{"compound": "hexagonal BiNa3", "space_group": "P6_3/mmc", "method": "SevenNet-l3i5 (machine-learned potential)", "average volume per atom [Å^3/atom]": 31.8}
{"compound": "Al4BSb2As3", "space_group": "Imm2", "method": "PBEsol", "average volume per atom [Å^3/atom]": 23.2}
{"compound": "TaNi3", "space_group": "Pmmn", "method": "SevenNet-0 (machine-learned potential)", "average volume per atom [Å^3/atom]": 12.3, "expt.": "volume 12.22 Å³/atom (diffraction)"}
{"compound": "hexagonal Na3Sb", "method": "PBEsol", "average volume per atom [Å^3/atom]": 28.7, "expt.": "volume 29.48 Å³/atom (diffraction)"}